We ran DFT-r2SCAN on intermetallic ScZrPt2 (space group Fm-3m, cubic) and found that its formation enthalpy is -1.14 eV atom⁻¹.
When Sc2Sn3S7 (scandium tin sulfide) (space group C2/m, monoclinic) is calculated with r²SCAN+rVV10, the formation enthalpy is -1.16 eV atom⁻¹.
When HfZrN2I2 (space group Pmm2) is calculated with r²SCAN+D4, the formation enthalpy is -1.68 eV atom⁻¹.
We ran DFT-r2SCAN on ScMo3B4 (scandium molybdenum boride) (space group Pmm2, orthorhombic) and found that its formation enthalpy is -0.60 eV atom⁻¹.
We ran DFT-r2SCAN on GeHRhY (space group P4/nmm, tetragonal) and found that its formation enthalpy is -0.92 eV atom⁻¹.
We ran DFT-PBE on Nb5S (niobium sulfide) (space group Amm2, orthorhombic) and found that its formation enthalpy is -0.31 eV atom⁻¹.
When K5BiWO4 (space group C2) (no spin) is calculated with DFT-r2SCAN, the formation enthalpy is -1.68 eV atom⁻¹.
When Li5TiP3 (lithium titanium phosphide) (space group C2/m, monoclinic) is calculated with r²SCAN+rVV10, the formation enthalpy is -0.87 eV atom⁻¹.
When Li3DySb2 (lithium dysprosium antimonide) (space group P-3m1, trigonal) is calculated with DFT-r2SCAN, the formation enthalpy is -0.97 eV atom⁻¹.
We ran DFT-r2SCAN on ScZrCuZn (space group F-43m) and found that its formation enthalpy is -0.24 eV atom⁻¹.
When Cs2ZrSnTe4 (cesium zirconium tin telluride) (space group P2/m, monoclinic) is calculated with r²SCAN+rVV10, the formation enthalpy is -1.00 eV atom⁻¹.
Measurements on Y5Ge3 (P63/mcm) find a formation enthalpy of -718.4 kJ/mol (298.15 K). We ran DFT-PBE on Y5Ge3 (yttrium germanide) (space group P63/mcm, hexagonal) and found that its formation enthalpy is -0.84 eV atom⁻¹.
When Cl4Gd2O2Sn (space group P-3m1, trigonal) is calculated with r²SCAN+rVV10, the formation enthalpy is -2.64 eV atom⁻¹.
We ran r²SCAN+rVV10 on Li5Zn4Si4 (lithium zinc silicide) (space group R3m, rhombohedral) and found that its formation enthalpy is -0.21 eV atom⁻¹.
When Pb2ThO4 (space group I4/mmm) is calculated with r²SCAN+rVV10, the formation enthalpy is -2.51 eV atom⁻¹.
We ran DFT-r2SCAN on LiPHF5 (space group P-1) and found that its formation enthalpy is -2.51 eV atom⁻¹.
Experimentally, ScN (Fm-3m) has a formation enthalpy of -68 kcal/mol (298 K). We ran DFT-r2SCAN on rock salt scandium mononitride (space group Fm-3m, cubic) and found that its formation enthalpy is -2.18 eV atom⁻¹.
We ran DFT-r2SCAN on B2C2Sc (space group Pbam, orthorhombic) and found that its formation enthalpy is -0.54 eV atom⁻¹.
When BaSrBe4P4 (space group P4/mmm) is calculated with DFT-r2SCAN, the formation enthalpy is -0.85 eV atom⁻¹.
When Ge4PbSe5 (space group P3m1, trigonal) is calculated with vdW-DF3-opt2, the formation enthalpy is -0.28 eV atom⁻¹.
When thallium antimonide (space group Pm-3m, cubic) is calculated with r²SCAN+rVV10, the formation enthalpy is 0.19 eV atom⁻¹.
When Ca6N2SeSi (space group Cmmm, orthorhombic) is calculated with DFT-r2SCAN, the formation enthalpy is -1.17 eV atom⁻¹.
We ran r²SCAN+rVV10 on RaZrS3 (radium zirconium sulfide) (space group Pnma, orthorhombic) and found that its formation enthalpy is -2.13 eV atom⁻¹.
When Ba3Mn2Cd4Sb6 (barium manganese cadmium antimonide) (space group C2/m, monoclinic) is calculated with r²SCAN+rVV10, the formation enthalpy is -0.68 eV atom⁻¹.